EuLu2O4 (Pnma): calculated and measured properties

Net moment
- calculated, PBE+U: 1 μB/atom
- calculated, r2SCAN meta-GGA: 0 μB/atom
- experiment: 1 μB (saturation moment per atom, powder, in a saturating field, 1.8 K, SQUID magnetization to 5 T)